With DFT-LDA, we obtain for Nb substituting for W in WMoS4 [P-6m2] (1 in 4) a calculated widest gap near the Fermi level of 0.351 eV and a calculated gap between filled and empty levels of 0.000 eV. In experiments on undoped WMoS4 (alloy, P63/mmc), the band gap is 1.4 eV (photoluminescence at ambient conditions).
Calculations on a neutral copper vacancy (next to 3 P) in trigonal Cu3P (cuprous phosphide) [P-3c1, No. 165] (24-atom cell, P-rich) with RPBE (remark: doubtful: it includes the strain energy of another functional's geometry) yield a formation energy of 0.1 eV.
With GGA-PBE, we obtain for the (010) facet of monoclinic In5AlAs6 [Cm, No. 8] (12.7 Å film) an ionization energy of 4.9 eV.
Calculations on a neutral magnesium vacancy in rock salt magnesium sulphide (32-atom cell, Mg-rich) with SCAN yield a formation energy of 6.0 eV.
With GGA-PBEsol, we obtain for the (100) facet of monoclinic GaInO3 [C2/m, No. 12] (12.7 Å film) a surface energy of 0.5 J/m2.
With GGA-PBEsol, we obtain for the (010) facet of orthorhombic AlGa2N3 [Imm2, No. 44] (9.5 Å film) an ionization energy of 5.9 eV.
Calculations on the (100) facet of orthorhombic AlB2N2P [Imm2, No. 44] (3.8 Å film) with GGA-PBEsol yield a density of states within about 0.2 eV of the Fermi level of 0.379 states/eV per atom.
With LAK, we obtain for rhombohedral Hf2BiLiO6 [R3, No. 146] a mean electron effective mass of 0.61 m_e.
With GGA-PBEsol, we obtain for silver at the molybdenum position in rhombohedral MoW2Ta2 [R3m, No. 160] (1 in 7) a substitution energy of 2.5 eV.
Calculations on the (100) facet of tetragonal Al4CuRu [I422, No. 97] (8.9 Å film) with GGA-PBEsol yield a surface energy of 1.9 J/m2.
Calculations on Ge2Si [C2/c] with GGA-PBEsol yield a formation energy of 0.0 eV/atom.
With HSE06@PBE, we obtain for the (001) surface of rock-salt MgSe [Fm-3m] (16.3 Å film) an ionization energy of 5.8 eV.
Calculations on the (001) facet of rock salt hafnium monocarbide [Fm-3m, No. 225] (16.3 Å film) with DFT-LDA yield a density of states within about 0.2 eV of the Fermi level of 0.133 states/eV per atom.
With PET-OMat-S (machine-learned potential), we obtain for the (110) facet of stishovite (silicon dioxide) (8.9 Å film) a surface energy of 1.2 J/m2. When SiO2 (phase not stated) is measured, the mean surface energy is 0.287 J/m² (surface free energy in vacuo).
Calculations on beta-TiCl3 [P63/mcm] with rev-vdW-DF2 yield a lattice constant a of 6.176 Å and a lattice constant c of 5.637 Å. When it is measured, a = 6.27, c = 5.82 Å (β, X-ray diffraction).
Calculations on orthorhombic AlGa2In2P5 [Imm2, No. 44] with PET-OMat-S (machine-learned potential) yield a bulk modulus of 70 GPa.